DFT results

| Crystal | Symmetry | System | Functional | Remark | Result | experiment |
|---|---|---|---|---|---|---|
| orthorhombic Ga4 Ir1 Pt1 Sr2 | Amm2, No. 38 | +0.75% (001) biaxial strain | LDA | - | DOS within ~0.2 eV of EF 0.442 states/eV per atom | - |
| USn | R-3m | +1.6% uniaxial strain along [0001] | MACE-MPA-0 (machine-learned potential) | - | energy relative to the unstrained structure 4.055 meV/atom; uniaxial normal stress (compression negative) 3.317 GPa | - |
| monoclinic strontium pyroniobate | C2/m, No. 12 | - | HSE06 | - | theoretical Eg^dir 5.812 eV | Sr2Nb2O7 ((110) layered perovskite, Cmc21): band gap = 4.1 eV |
| orthorhombic Ca1 Ir1 Pt1 Sc1 | Amm2, No. 38 | - | r2SCAN | doubtful: it relaxed to a cell whose proportions differ from the given one's by over 8% | formation enthalpy -0.75 eV per atom | - |
| EuSe2 | Immm | - | MACE-MPA-0 (machine-learned potential) | - | frequency of the lowest Γ-point optical mode (negative values denote imaginary frequencies) -28.03 cm^-1 | - |
| trigonal Mo1 N2 Zn1 | P3m1, No. 156 | - | r2SCAN | - | density 7.816 g cm⁻³; average nearest-neighbor distance 2.083 Å; unit-cell parameter a 2.904 Å; c-axis lattice parameter 22.03 Å | - |
| trigonal Hf1 Se6 Zr2 | P3̄1c, No. 163 | - | r2SCAN+D3(BJ) | - | formation enthalpy -1.57 eV per atom | - |
| trigonal Mo1 S7 Te1 W3 | P3m1, No. 156 | - | r2SCAN+D3(BJ) | - | hole effective mass (harmonic mean over directions) 1.144 m_e | - |
| tetragonal Ga6 Sc1 Y1 | P4/mmm, No. 123 | - | PET-MAD-S 1.6 (machine-learned potential) | - | C44 43.61 GPa; ν (Hill average) 0.204; vL (polycrystal) 4.406 km s⁻¹; transverse elastic wave velocity in the polycrystal 2.686 km s⁻¹; Debye temperature from elastic constants 336.2 K | - |
| tetragonal Cd2 In1 Li1 Se4 | I4̄2m, No. 121 | -3% (001) biaxial strain | vdW-DF | - | hole effective mass (harmonic mean over directions) 0.327 m_e | - |
| tetragonal Cu1 In1 O1 Te1 | P4/nmm, No. 129 | - | BEEF-vdW | - | atomic volume 19.6 Å³/atom | - |
| triclinic C₈H₂₄Cl₂CuN₄O₈ | P1̄, No. 2 | - | PBEsol | doubtful: it includes the strain energy of another functional's geometry | formation enthalpy -0.22 eV per atom | - |
| trigonal Be1 Se2 Te1 Zn2 | P3m1, No. 156 | - | MACE-MPA-0 (machine-learned potential) | - | C44 24.14 GPa; ν (Hill average) 0.286; vL (polycrystal) 4.457 km s⁻¹; transverse elastic wave velocity in the polycrystal 2.438 km s⁻¹; Debye temperature from elastic constants 282.8 K | - |
| orthorhombic Mg4 S1 Se2 Te1 | Ama2, No. 40 | - | DD-r2SCANH | - | theoretical energy band gap 3.39 eV | - |
| orthorhombic Cu2 Rh5 | Immm, No. 71 | ε_[001] = +2.4%, uniaxial | HSE06 | - | DOS within ~0.2 eV of EF 0.755 states/eV per atom; energy relative to the unstrained structure 5.604 meV/atom; uniaxial normal stress (compression negative) 5.487 GPa | - |
| tetragonal Br1 La1 Nb2 Ni1 O7 | P4/mmm, No. 123 | - | r2SCAN | - | density 5.463 g cm⁻³; average nearest-neighbor distance 2.043 Å; unit-cell parameter a 3.864 Å; c-axis lattice parameter 11.71 Å; average distance from the Ni site to its 2 nearest neighbors 1.805 Å | - |
| cubic Al1 Ni1 Ti6 | Pm3̄, No. 200 | biaxially strained by +1% in the (001) plane, cell otherwise fixed | r2SCAN | - | DOS within ~0.2 eV of EF 1.266 states/eV per atom; energy relative to the unstrained structure 2.689 meV/atom; mean in-plane stress σ∥ (positive = tensile) 2.762 GPa | - |
| rhombohedral Ba1 In2 Sr1 | R3m, No. 160 | - | PBEsol | - | C13 12.90 GPa; C33 18.97 GPa; C44 18.02 GPa; ν (Hill average) 0.235; vL (polycrystal) 2.661 km s⁻¹; transverse elastic wave velocity in the polycrystal 1.566 km s⁻¹ | - |
| monoclinic Ca1 O7 Ti2 Zr1 | C2, No. 5 | - | optB88-vdW | - | CBM effective mass 2.44 m_e | - |
| orthorhombic Co1 Cu2 I4 | Fmm2, No. 42 | - | TPSS | - | maximum local spin moment 2.264 Bohr magnetons | - |
| cubic Au3 Cr1 | Pm3̄m, No. 221 | +1% (001) biaxial strain | PBEsol+DMFT | - | largest lasting magnetic moment of any d shell in the paramagnetic regime 4.490 Bohr magnetons; largest equal-time local magnetic moment of any d shell 4.551 Bohr magnetons | - |
| Sn5S4Se6 | C2/m | - | r2SCAN+D3(BJ) | - | average distance from the Sn site to its 6 nearest neighbors 2.655 Å | - |
| orthorhombic Pb4 S1 Se1 Te2 | Imma, No. 74 | - | PBEsol0 | - | theoretical energy band gap 1.48 eV | - |
| orthorhombic Au5 Mn1 | Pmmn, No. 59 | -2.4% (100) biaxial strain | PBEsol | - | unit-cell parameter a 4.046 Å; lattice parameter b 8.556 Å; c-axis lattice parameter 5.703 Å; density 17.49 g cm⁻³; average nearest-neighbor distance 2.802 Å; shortest center-to-vertex distance in the Mn coordination polyhedron 2.829 Å | - |
| tetragonal lead metastannate | I4/mcm, No. 140 | - | rMS-RPBEl | - | atomic volume 13.9 Å³/atom | PbSnO3 (Fd-3m): volume = 15.39 Å³/atom (diffraction) |
| LaMnAl6 | P4/mmm | spins alternating (110) planes | MS-B86bl | - | net magnetization 0.00 Bohr magnetons per atom | - |
| Na2GeBr3Cl2I | Cm | - | PBEsol | - | density 3.479 g cm⁻³; average nearest-neighbor distance 2.541 Å; unit-cell parameter a 10.27 Å; lattice parameter b 9.666 Å; c-axis lattice parameter 7.197 Å; lattice angle β of the conventional cell 132.0 degrees | - |
| trigonal Cd2 Pb1 S3 | P3̄m1, No. 164 | - | r2SCAN | - | theoretical energy band gap 0.95 eV | - |
| tetragonal zirconium titanate | P4̄2₁m, No. 113 | ε_[001] = +1%, uniaxial | r2SCAN+rVV10 | - | atomic volume 11.6 Å³/atom | - |
| tetragonal Ag4 Cu3 | I4/mmm, No. 139 | - | r2SCAN | - | DOS within ~0.2 eV of EF 0.279 states/eV per atom | - |
| tetragonal Ag1 Co4 Ti5 | P4/mmm, No. 123 | - | EAM (force field) | doubtful: it relaxed to a cell whose proportions differ from the given one's by over 8%; without LO-TO splitting | maximum zone-center phonon frequency (no LO-TO splitting) 296 cm^-1 | - |
| hexagonal rubidium lithium molybdate | P6₃, No. 173 | - | HSE06 | - | density 3.243 g cm⁻³; average nearest-neighbor distance 1.949 Å; unit-cell parameter a 5.582 Å; c-axis lattice parameter 9.577 Å; average distance from the Mo site to its 4 nearest neighbors 1.755 Å | - |